DFT results

| compound | space group | case | expt. | theory | atomic volume [Å3/atom] |
|---|---|---|---|---|---|
| Sn2GeSi7 | Imm2 | - | - | r²SCAN | 23.0 |
| zinc-blende GaAs | F-43m | -1% uniaxial strain along [001] | unstrained GaAs (F-43m): volume 22.59 Å³/atom (diffraction) | MACE-MPA-0 (machine-learned potential) | 23.6 |
| Sr₂ZrMoO₆ | P4/mmm, #123 | - | - | MACE-MPA-0 (machine-learned potential) | 14.2 |
| corundum-type Ti2O3 | R-3c | +1.5% uniaxial strain along [0001] | unstrained Ti2O3 (R-3c): volume 10.44 Å³/atom (diffraction) | GGA-PBEsol | 10.3 |
| 33R-silicon carbide | - | -0.8% uniaxial strain along [0001] | unstrained SiC (P3m1): volume 10.34 Å³/atom (diffraction) | Tersoff (force field) | 10.0 |
| LaLiTi2O6 | P4/mmm | - | - | r²SCAN+D3(BJ) | 11.5 |
| L10 NiCu | - | - | - | r²SCAN | 10.9 |
| Th₃Si₂ | P4/mbm, #127 | +1% biaxial strain in the (100) plane | unstrained Th3Si2 (P4/mbm): volume 25.50 Å³/atom (diffraction) | r²SCAN | 26.1 |
| wurtzite gallium phosphide | P6₃mc, #186 | +2.4% uniaxial strain along [11-20] | unstrained GaP (F-43m): volume 20.24 Å³/atom (diffraction) | GGA-PBE | 21.2 |
| Ba2ZrTiO6 | P4mm | - | - | GGA-PBE | 14.2 |
| Be₂Cd₄Se₃Te₃ | P3m1, #156 | - | - | GGA-PBEsol | 27.1 |
| Ba₂RuTaO₆ | Fm-3m, #225 | - | - | GGA-PBEsol | 13.0 |
| face-centered cubic gold | - | - | volume 16.96 Å³/atom (diffraction) | EAM (force field) | 17.0 |
| LiCo₃C | Pm-3m, #221 | spins ferromagnetic | - | GGA-PBE | 10.4 |
| A7 antimony | - | -0.75% uniaxial strain along [0001] | unstrained Sb (R-3m): volume 30.20 Å³/atom (diffraction) | PET-OMat-S (machine-learned potential) | 31.9 |
| AlBN₂ | Cm, #8 | - | - | rev-vdW-DF2 | 10.1 |
| Mg₂ZnO₃ | P-3m1, #164 | - | - | r²SCAN+D4 | 9.4 |
| CrS | P63/mmc | - | volume 14.81 Å³/atom (diffraction) | revTPSS | 14.0 |
| HgSe₂ | Pa-3, #205 | - | - | GGA-PBE | 27.0 |
| In₂GaP₃ | Imm2, #44 | -1.6% uniaxial strain along [010] | - | GGA-PBEsol | 23.3 |
| InBSb₂ | R3m, #160 | - | - | DFT-LDA | 25.1 |
| ordered GaTe₀.₅S₀.₅ | P4/mmm, #123 | at 2 GPa | - | PET-OMat-S (machine-learned potential) | 21.8 |
| YAlO₃ (yttrium orthoaluminate) | R32, #155 | at 6 GPa | YAlO3 (P63/mmc) at ambient pressure: volume 12.34 Å³/atom (diffraction) | GGA-PBEsol | 11.0 |
| In₆Al₂N₇P | Cm, #8 | - | - | GGA-PBE | 15.7 |
| PdNiGe | P3m1, #156 | - | - | MACE-MPA-0 (machine-learned potential) | 14.3 |
| In₃P₂Sb | C222, #21 | - | - | PET-OMAD-S (machine-learned potential) | 28.2 |
| chalcopyrite silver indium sulfide | - | - | volume 24.16 Å³/atom (diffraction) | r²SCAN+D3(BJ) | 24.2 |
| NbWMoS₆ | Cm, #8 | +2% biaxial strain in the (100) plane | - | optB88-vdW | 19.1 |
| Zr₃Mo₃Si₂ | R32, #155 | -1% biaxial strain in the (0001) plane | - | PET-OMAD-S (machine-learned potential) | 16.4 |
| cubic Li3Bi | Fm-3m | - | - | PET-MAD-S 1.6 (machine-learned potential) | 18.7 |
| ScCoO₃ | R-3c, #167 | - | - | PET-OMat-S (machine-learned potential) | 9.7 |
| thortveitite-type indium disilicate | - | - | volume 11.89 Å³/atom (300 K, diffraction) | GGA-PBEsol | 12.0 |